Computed values

PET-MAD-S 1.6 (machine-learned potential) run on MoSTe, 2D sheet, +1.5% biaxial strain in its plane finished: E(ε) − E(0) = 5.562 meV/atom, mean normal membrane stress (tension positive) = 1.786 N/m
LDA run on MoTiN₂ (P3̄m1) finished: frequency of the lowest Γ-point optical mode (negative values denote imaginary frequencies) = 241.3 cm^-1
GW (G₀W₀@PBE) run on ordered Mg₀.₅Zn₀.₅O (P3m1), -4.5% biaxial strain in the (0001) plane finished: calculated lowest direct band-gap energy E_dir = 3.545 eV [observed: Mg0.5Zn0.5O (alloy, P63mc): band gap 4.5 eV (film)]
EAM (force field) run on AlAgPt₂W₁₂ (P2/m) finished: compression modulus = 293 GPa
GGA-PBE run on NbMo (P4/mmm) finished: formation enthalpy = 0.19 eV per atom
MACE-MPA-0+D3(BJ) (machine-learned potential) run on Ti₃SrBa₂O₉ (Cmmm), -2.25% uniaxial strain along [001], other dimensions held finished: E(ε) − E(0) = 6.686 meV/atom, uniaxial stress σ (positive in tension) = -7.886 GPa
GGA-PBE run on HgSiNP (P3m1), +0.75% uniaxial strain along [11-20] (remark: without LO-TO splitting) finished: highest Γ-point phonon frequency = 913 cm^-1
GGA-PBE run on Ga3AlO6 (Cm), -1.6% biaxial strain in the (100) plane finished: E(ε) − E(0) = 4.349 meV/atom, average of the two in-plane principal stresses (tension taken as positive) = -3.979 GPa
LDA run on ScFeGe (P-62m) finished: ρ_calc = 6.705 g cm⁻³, mean NN distance = 2.491 Å, lattice parameter a = 6.571 Å, c = 3.446 Å, Fe-site bond length averaged over the 12 nearest neighbours = 2.724 Å [observed: a = 6.547 Å]
SevenNet-l3i5 (machine-learned potential) run on orthorhombic PtSi, -1.2% biaxial strain in the (001) plane finished: average volume per atom = 15.3 A^3/atom [observed: unstrained PtSi (Pnma): volume 14.79 Å³/atom (diffraction)]
GGA-PBEsol run on SnMgO₃ (R32), -2.4% uniaxial strain along [11-20] finished: mean ε_trans = 0.764 %
HSEsol run on HfSnS2Se2, sheet, +1.5% uniaxial strain along a shortest lattice vector finished: calculated lowest direct band-gap energy E_dir = 1.008 eV
rSCAN run on Ga₂CaSi₂O₈ (P3̄c1) finished: calculated lowest direct band-gap energy E_dir = 4.403 eV
GGA-PBE run on tetragonal TlSe finished: average volume per atom = 30.2 A^3/atom [observed: volume 28.02 Å³/atom (diffraction)]
PBEsol+SOC run on ordered ZnS₀.₅Se₀.₅ (P3m1) (remark: doubtful: it includes the strain energy of another functional's geometry) finished: formation enthalpy = -0.71 eV per atom
GGA-PBEsol run on Zn₂CdTe₃ (P6₃mc) finished: calculated E_gap = 0.85 eV
GGA-PBEsol run on SnGa (P63mc) finished: average volume per atom = 27.7 A^3/atom
MACE-MPA-0 (machine-learned potential) run on Sc₃YAl₂O₉ (P3m1) (remark: without LO-TO splitting) finished: highest Γ-point phonon frequency = 629 cm^-1
PET-OMAD-S (machine-learned potential) run on NbTaNa₂O₆ (R3), +0.5% uniaxial strain along [0001] finished: E(ε) − E(0) = 0.168 meV/atom, uniaxial stress σ (positive in tension) = 0.867 GPa
GGA-PBE run on Pd₃Ru₃Sc₂C₂ (P4̄m2) finished: density of states N(E) averaged over approximately EF ± 0.2 eV = 0.551 states/eV per atom
rev-vdW-DF2 run on Mo₂S₂SeTe (P3m1), -3% biaxial strain in the (0001) plane, other dimensions held finished: E(ε) − E(0) = 27.93 meV/atom, average of the two in-plane principal stresses (tension taken as positive) = -7.725 GPa
PBE+D3(BJ) run on Mg₂Ca₂OF₆ (Pmmn), +2% biaxial strain in the (001) plane finished: electron effective mass = 0.50 m_0
GGA-PBEsol run on ordered Sn₀.₂₅Ge₀.₇₅Te (R3̄m), +0.8% biaxial strain in the (10-10) plane finished: E(ε) − E(0) = 1.041 meV/atom, average of the two in-plane principal stresses (tension taken as positive) = 0.828 GPa
rev-vdW-DF2 run on Zn₃GeO₄ (R3m), -0.5% biaxial strain in the (0001) plane finished: average volume per atom = 12.5 A^3/atom
GGA-PBEsol run on beta-AlGaO₃, -0.8% uniaxial strain along [100] finished: lattice parameter a = 12.01 Å, b = 3.003 Å, c = 5.728 Å, ρ_calc = 4.785 g cm⁻³, mean NN distance = 1.808 Å, d_min(O–first shell) = 1.765 Å
SevenNet-0 (machine-learned potential) run on PtAuNi2Si4 (Pm) finished: Voigt–Reuss–Hill shear modulus = 23.13 GPa, E_Hill = 65.65 GPa
GGA-PBE run on ordered Si₁.₅Ge₁.₅N₄ (Pm), +1% biaxial strain in the (001) plane, other dimensions held finished: electron effective mass = 0.36 m_0
GGA-PBEsol run on IrRu₃ (P3̄m1), -2% biaxial strain in the (11-20) plane finished: density of states N(E) averaged over approximately EF ± 0.2 eV = 0.775 states/eV per atom, E(ε) − E(0) = 27.20 meV/atom, average of the two in-plane principal stresses (tension taken as positive) = -16.21 GPa
r²SCAN run on Hf₂ZrPb₃O₉ (P4/mmm) (remark: doubtful) finished: directionally averaged hole effective mass (harmonic mean) = 1.673 m_0
GGA-PBEsol run on MgSiP₂ (I4̄2d), on the lattice of MgSiAs2 (remark: without LO-TO splitting) finished: highest Γ-point phonon frequency = 412 cm^-1
GGA-PBEsol run on Zn₇S₅Se₂ (I4̄m2), +3.38% shear strain between [001] and [100] finished: mean NN distance = 2.335 Å, d_min(Se–first shell) = 2.405 Å, longest Se bond length in the first coordination shell = 2.432 Å
mBJ run on InHF₂ (P4/mmm) finished: electron effective mass = 0.47 m_0